First-principles data

- Pb3CrO6 (Cmc21, no. 36): r²SCAN volume 17.3 Å^3/atom
- Ti2VO5 (C2/c, no. 15): r2SCAN+U volume 10.7 Å^3/atom
- Sc4SiSe3 (I4/mmm, no. 139): r²SCAN bulk elastic modulus 85 GPa
- Cu3TaTe2Se2 (Cmm2, no. 35), temperature: 300: HSE κ_L along the highest-κ_L direction (BTE, HSE06, 300 K) 3.57 W/(m·K), direction-averaged LTC in the isotopically pure limit at room temperature (phonon BTE at the HSE06 level) 3.53 W/(m·K), relative weight of the four-phonon channel in the scattering of phonons that carry heat, from HSE06-based Boltzmann transport at room temperature 8.1 %, phonon MFP at 50% of cumulative κ_L at room temperature from the HSE06 Boltzmann transport equation 74.4 nm, BTE-calculated a-axis lattice thermal conductivity κ_L at room temperature at the HSE06 level 3.56 W/(m·K), κ_lat along the b axis at room temperature from the phonon Boltzmann equation in HSE06 3.57 W/(m·K)
- Cr3AlC2 (P63/mmc, no. 194): r²SCAN crystallographic density D_x 5.26 g/cc, energy relative to the most stable decomposition products 34 meV per atom, cohesive energy E_c 4.94 eV per atom, N(E_F) 0.59 per eV per atom
- Yb2ZnSe4(111) surface (Fd-3m, no. 227): r²SCAN surface energy σ 0.56 J/m2
- NaNbO2 (P63/mmc): r2SCAN+rVV10 volume 10.8 Å^3/atom [observed: volume 11.01 Å³/atom (diffraction)]
- Mo3S4 (R-3, no. 148): r²SCAN modulus of rigidity 29 GPa, E 76 GPa
- Cu2Cd3(AsO4)4 (P1, no. 1): strained cells' stresses (r2SCAN+U) P-wave modulus (AMSET input) 72 GPa
- Ni7SbAs2 (I4/mmm), element: Sb: PBEsol, harmonic minimum PBEsol ω_opt at Γ (< 0 if imaginary) 95 1/cm, highest zone-centre vibrational frequency in PBEsol neglecting LO–TO splitting 293 1/cm, PBEsol frequency of the softest cell-doubling mode (negative values denote imaginary modes) 49 1/cm, PBEsol minimum phonon frequency ω_min (negative if imaginary, otherwise set to 0) 0 1/cm, maximum lattice vibrational frequency at the PBEsol level 310 1/cm, ⟨ω_ph⟩ from PBEsol 179 1/cm
- LuAgSe2 (P212121, no. 19): r²SCAN LTC in the direction of easiest heat flow at room temperature from the phonon Boltzmann equation at the r2SCAN level 0.87 W/(m·K)
- Y2CuSe (Cmcm, no. 63): Boltzmann equation in r2SCAN+rVV10 (remark: without scattering by electrons; metallic, and in good metals electrons carry most of the heat; the lattice part leaves out scattering by electrons, so may be too high) highest-to-lowest directional ratio of lattice thermal conductivity κ_l at room temperature obtained by solving the BTE with r2SCAN force constants 3.78, smallest principal value of the lattice thermal conductivity tensor at room temperature from the Boltzmann transport equation with r²SCAN 2.25 W/(m·K), r²SCAN+rVV10 κ_l,avg at room temperature 6.42 W/(m·K)
- YBiV2O8 (I-4m2): r²SCAN E_f -2.70 eV per atom
- Ti4SiN3 (P63/mmc, no. 194): anisotropic Eliashberg theory in r2SCAN T_c (anisotropic Eliashberg, r2SCAN, any SOC correction included) 7.1 K
- Ag2MgSiTe4(001) surface (I-42m, no. 121): r²SCAN surface energy σ 0.23 J/m2
- TaNbO2N2 (P21): r²SCAN volume 10.7 Å^3/atom
- Ga2SbP(113) surface (P-4m2, no. 115): r²SCAN surface energy σ 0.65 J/m2
- GaSiO3 (P43212): r²SCAN E_f -2.36 eV per atom
- NaNd(CO3)2 (Pmc21), (120) surface: r2SCAN+rVV10 surface energy σ 0.91 J/m2
- B2 MgAg (Pm-3m): r2SCAN, harmonic lowest Γ-point optical phonon frequency (r2SCAN, negative if imaginary) 206 1/cm, r2SCAN maximum zone-center phonon frequency without the nonanalytic correction 206 1/cm, lowest cell-doubling phonon frequency (r2SCAN, negative if imaginary) 50 1/cm, max. imag. phonon freq. (r2SCAN, listed as negative, 0 if none) 0 1/cm, highest r2SCAN phonon frequency 254 1/cm, phonon DOS centroid (r2SCAN) 149 1/cm
- BaMg2Ge2 (I4/mmm): r²SCAN E_f -0.56 eV per atom
- In2GeS(110) surface (I-42d, no. 122): r²SCAN valence band maximum below the vacuum level 5.00 eV
- sulvanite Cu3NbTe4: an optimally tuned hybrid (PBE-based, with a spin-orbit correction) computed direct–fundamental bandgap difference (optimally tuned hybrid functional) 0.57 eV
- Ba3Sn2 (P43212, no. 96): r2SCAN+rVV10 magnetic moment per atom 0.00 μ_B/atom
- Pd5Te6 (C2/m, no. 12): r²SCAN unscreened plasma frequency ω_p from the r²SCAN functional 4.30 eV, electrical resistivity of a square nanowire 8 nm wide at room temperature (r2SCAN) 80.0 micro-ohm cm, electrical resistivity due to phonon scattering at 77 K, calculated with Ziman's formula and the r2SCAN functional 14.79 micro-ohm cm, Drude relaxation time at room temperature 3.92 fs, phonon-limited temperature coefficient of resistivity α (r2SCAN, 300 K) 0.342 % per K, resistivity anisotropy ρ_max/ρ_min (r2SCAN) 1.17
- SrBiVO5 (P-1, no. 2): HSE computed bandgap energy 4.03 eV
- kesterite Ag2ZnGeS4: r2SCAN with independent particles and HSE06's gap, where absorption reaches 1 per μm optical absorption edge taken at α = 1 μm⁻¹ 2.29 eV
- anti-CdI2-type Ti2O (P-3m1, no. 164): PBEsol with the coupling to phonons linear specific heat coefficient 3.05 mJ/(mol K²)
- Sc3Rh2Ga9 (Immm, no. 71): r²SCAN E_f -0.67 eV per atom
- Ni7Ge4 (Imm2, no. 44): r²SCAN crystallographic density D_x 8.80 g/cc, energy relative to the most stable decomposition products 26 meV per atom, cohesive energy E_c 4.60 eV per atom, N(E_F) 0.52 per eV per atom
- LiMgAlF6 (P321, no. 150): r2SCAN+rVV10 LTC in the direction of easiest heat flow at room temperature from the phonon Boltzmann equation at the r2SCAN level 6.28 W/(m·K)
- UH8C6O6 (P-1, no. 2): r²SCAN E_f -1.01 eV per atom